Computed values

Calculations on Li4CaN2 [I41/amd] with GGA-PBE yield a computed smallest direct gap of 1.601 eV.

Calculations on AlBNP [No. 187] with PBE+D3(BJ) yield a shear modulus (Hill average) of 50.17 GPa, a Young's modulus (Hill average) of 125.8 GPa, an elastic constant C11 of 445.0 GPa, an elastic constant C12 of 166.6 GPa, an elastic constant C13 of 0.16 GPa and an elastic constant C33 of 34.10 GPa.

With GGA-PBEsol, we obtain for LiBeSb [P63mc] a volume of 16.6 Å³/atom. In experiments on it, the volume is 16.78 Å³/atom (diffraction).

Calculations on PtNi3HfSi [P3m1] with SevenNet-l3i5 (machine-learned potential) yield a formation energy of -0.52 eV/atom.

With MS2, we obtain for SrCu4As2 [R-3m] (-3% biaxial strain in the (0001) plane, other dimensions held) a computed band gap of 0.00 eV.

Calculations on monoclinic WO3 [P21/c] (+4.5% biaxial strain in the (001) plane) with GGA-PBE yield a lattice constant a of 8.090 Å, a lattice constant b of 7.893 Å, a lattice constant c of 7.485 Å, a density of 6.444 g/cm³, a mean distance to the nearest neighbour of 1.813 Å and a shortest distance from O to its first shell of neighbours of 1.775 Å. In experiments on WO3 (monoclinic, P21/c), a = 7.297, b = 7.528, c = 7.68 Å (powder, P21/n setting, XRD Rietveld refinement, on the paper's own axes). In experiments on unstrained WO3 (P21/c), the density is 7.16 g/cm³.

Calculations on cubic perovskite calcium stannate [No. 221] with mBJ (remark: doubtful) yield a hole mass (harmonic mean over directions) of 1.276 m_e.

With PBE+D4, we obtain for hexagonal cadmium selenide a bulk modulus of 49 GPa. When it is measured, the bulk modulus is 55 GPa.